Computed values

| Crystal | Space group | Case | Method | Remark | Cell volume per atom [Å³ per atom] | measured |
|---|---|---|---|---|---|---|
| In3GaO6 | R-3 | R-3 order with 50% unlike pairs | DFT (PBEsol) | - | 12 | - |
| Ag3Sb | Pm-3m | at 5 GPa | PW91 | - | 19 | Ag3Sb (Pmm2) at ambient pressure: volume 18.93 Å³/atom (diffraction) |
| Fe | No. 225 | - | RPBE | doubtful | 10 | volume 11.58 Å³/atom (diffraction) |
| AlBa₂O₆Ta | No. 225 | - | SevenNet-0 (machine-learned potential) | - | 13 | - |
| Mo₃W₅ | No. 3 | at 8 GPa | AM05 | - | 15 | - |
| Mo₃P | No. 121 | uniaxially strained by -1.5% along [001] | DFT (PBEsol) | - | 14 | unstrained Mo3P (I-42m): volume 14.46 Å³/atom (173 K, diffraction) |
| GeS | No. 160 | under biaxial strain of -0.75% in the (0001) plane | r2SCAN meta-GGA | doubtful: it relaxed to a cell whose proportions differ from the given one's by over 8% | 21 | unstrained GeS (Pnma): volume 20.54 Å³/atom (diffraction) |
| InNi₂Sb | No. 31 | uniaxially strained by -1% along [100] | DFT (PBE) | - | 17 | - |
| stishovite (O₂Si) | No. 136 | - | DFT (PBE) | - | 8 | volume 7.77 Å³/atom (300 K, diffraction) |
| Y3InN4 | Cmmm | - | DFT-LDA | - | 14 | - |
| RuCoAl2 | P4/mmm | -2.4% biaxial strain in the (001) plane | DFT (PBEsol) | - | 12 | - |
| MoW₃ | No. 225 | under biaxial strain of -2% in the (001) plane | DFT (PBEsol) | - | 15 | - |
| IrTe2 | P-3m1 | - | DFT-LDA | - | 23 | IrTe2 (C2): volume 23.77 Å³/atom (100 K, diffraction) |
| YTlOSe | Pmm2 | - | PET-MAD-S 1.6 (machine-learned potential) | doubtful: it relaxed to a cell whose proportions differ from the given one's by over 8% | 29 | - |
| Zn2NCl | P3m1 | - | vdW-DF-cx | - | 17 | - |
| Ge₂Si₃Sn | No. 156 | under biaxial strain of -2.4% in the (101̄0) plane | GFN1-xTB (tight binding) | - | 23 | - |
| Fe5Co3 | Cmmm | -1.5% biaxial strain in the (001) plane | DFT (PBE) | - | 11 | - |
| Ca₂FeNbO₆ | No. 123 | - | DFT (PBEsol) | - | 12 | - |
| O₆PbSnZr₂ | No. 123 | - | DFT (PBEsol) | - | 14 | - |
| Ba2ScNbO6 | P4/mmm | - | PET-OMAD-S (machine-learned potential) | - | 14 | - |
| CaO₆SnTi₂ | No. 225 | - | DFT (PBEsol) | - | 12 | - |
| α-NiS | No. 194 | uniaxially strained by -1% along [11̄00] | DFT-LDA | - | 12 | unstrained NiS (P63/mmc): volume 13.60 Å³/atom (diffraction) |
| B2 AlPd | - | at 20 GPa | MEAM (force field) | - | 12 | - |
| NbW2 | Fmmm | - | MACE-MPA-0 (machine-learned potential) | - | 17 | - |
| CuO₂Sc | No. 123 | - | DFT-LDA | - | 10 | CuO2Sc (P63/mmc): volume 12.79 Å³/atom (250 K, diffraction) |
| N₃TaVW | No. 38 | uniaxially strained by +1.2% along [001] | r2SCAN meta-GGA | - | 10 | - |
| Ba₂O₆RuTi | No. 123 | at 2 GPa | CHGNet 0.3.0 (machine-learned potential) | - | 13 | - |
| S₃Sn₅Te₂ | No. 139 | - | PET-OMat-S (machine-learned potential) | - | 28 | - |
| Se₃TeZr₂ | No. 8 | under biaxial strain of +1% in the (100) plane | PBE+D3(BJ) | - | 26 | - |
| In₂SSe₂ | No. 156 | - | PBE+D3(BJ) | - | 24 | - |
| Zr2GeSiO8 | P3 | +1.5% uniaxial strain along [11-20] | rigid-ion Morse (force field) | - | 26 | - |
| AgI₃Na₂ | No. 164 | under biaxial strain of -0.8% in the (0001) plane | SevenNet-0 (machine-learned potential) | - | 32 | - |